crystal & space group & case & method & remark & result & expt. \\
\hline
AlBN$_2$ & P3m1, No. 156 & - & PBEsol & - & formation energy -1.01 eV/atom & - \\
vacancy-ordered double perovskite Rb$_2$TeCl$_6$ & - & ε$_{biax}$ = -1.2% in the (001) plane & LDA & - & total energy per atom referenced to zero strain 1.419 meV atom⁻¹; mean in-plane stress (negative in compression) -0.451 GPa & - \\
GeS2 & P42/nmc & - & B3LYP & - & calculated smallest valence-to-conduction band gap at the same k-point 2.687 eV & - \\
SnBr$_2$ & Pnma, No. 62 & ε$_{biax}$ = -1.2% in the (001) plane & vdW-DF-C09 & - & effective mass of electrons 0.83 m0 & - \\
SnSi4CGe4 & Imm2 & - & vdW-DF-C09 & - & N(E) within ~0.2 eV of E$_F$ 0.101 states/eV per atom & - \\
CuAlAsBr & I2$_1$2$_1$2$_1$, No. 24 & ε$_{biax}$ = +1.6% in the (001) plane & PBE0 & - & calculated bandgap energy 2.80 eV & - \\
In$_2$B$_3$N$_3$As$_2$ & R3m, No. 160 & 4.5 GPa & rVV10 & - & V/N 12.9 Å3/atom & - \\
orthorhombic perovskite BaTiO$_3$ & - & 10 GPa & LDA & - & mean clamped-ion dielectric constant 6.721; static refractive index n(0) averaged over directions 2.593 & BaTiO3 (P4mm) at ambient pressure: electronic permittivity = 5.76 (square of refractive index); BaTiO3 (orthorhombic, Amm2) at ambient pressure: refractive index = 2.395 (at 589 nm, least principal value) \\
LiAg$_7$ & Fm-3m, No. 225 & +0.8% axial strain in the [110] direction & PET-OMAD-S (machine-learned potential) & - & V/N 16.4 Å3/atom & - \\
RhCuAl$_4$ & Cmmm, No. 65 & 15 GPa & PBE & - & N(E) within ~0.2 eV of E$_F$ 0.382 states/eV per atom & - \\
InGaSSe & R3m & -1.6% biaxial strain in the (0001) plane & HSE06@PBE & - & calculated smallest valence-to-conduction band gap at the same k-point 1.764 eV & - \\
MgZnTe2 & P-4m2 & - & MACE-MPA-0+D3(BJ) (machine-learned potential) & - & lowest zone-center optical phonon frequency (negative if imaginary) 45.60 cm⁻¹ & - \\
Al4SbAs3 & P-43m & +0.75% biaxial strain in the (001) plane & PBE & - & calculated smallest valence-to-conduction band gap at the same k-point 0.672 eV & - \\
NbTiS4 & P-3m1 & - & r²SCAN+rVV10 & - & N(E) within ~0.2 eV of E$_F$ 0.386 states/eV per atom & - \\
α-PbO2-type TiO$_2$ & - & - & PET-OMat-S (machine-learned potential) & - & V/N 10.5 Å3/atom & TiO2 (P42/mnm): volume = 10.41 Å³/atom (diffraction) \\
ordered Mg$_{0.25}$Zn$_{0.75}$O & Cc, No. 9 & - & PBEsol & - & hole effective mass (harmonic mean over directions) 0.666 m0 & - \\
rock-salt InP & - & - & LDA & - & N(E) within ~0.2 eV of E$_F$ 0.521 states/eV per atom; average band velocity magnitude at E$_F$ 7.792 10⁵ m/s & - \\
TaFeGe & P-62m, No. 189 & non-spin-polarized & LDA & - & N(E) within ~0.4 eV of E$_F$ 0.753 states/eV per atom & - \\
PbGe$_3$SSe$_3$ & R3m, No. 160 & - & r²SCAN & doubtful: it includes the strain energy of another functional's geometry & formation energy -0.26 eV/atom & - \\
Ni & Fm-3m, No. 225 & - & r²SCAN & - & bulk modulus B 215 GPa & bulk modulus = 177 GPa (polycrystal, 293 K, soft) \\
Zn2Bi & P63/mmc & - & PBE & - & calculated bandgap energy 0.00 eV & - \\
GeSiN$_2$O & P2$_1$, No. 4 & ε$_{biax}$ = +1% in the (100) plane & PBE & doubtful & first-shell O bond distance (max.) 1.779 Å & - \\
TaVO$_5$ & Cm, No. 8 & lattice parameters set to TaNbO$_5$ values & PBE & - & calculated bandgap energy 1.47 eV & - \\
CaHgF$_4$ & Cmmm, No. 65 & - & PBE0 & - & calculated smallest valence-to-conduction band gap at the same k-point 5.281 eV & - \\